First-principles data

## orthorhombic NaLaSiO₄ [Pnma]
an estimate of Ce³⁺'s light (PBEsol ΔSCF and a learned potential's force constants) results
estimated Stokes shift for trivalent cerium: 0.35 eV
estimated PL linewidth of each Ce(III) doublet component at T = 300 K: 251 meV

## La3YO6 [Ibca]
an estimate of Ce³⁺'s light (r²SCAN+U ΔSCF and a learned potential's force constants) results
estimated Stokes shift for trivalent cerium: 0.56 eV
estimated PL linewidth of each Ce(III) doublet component at T = 300 K: 321 meV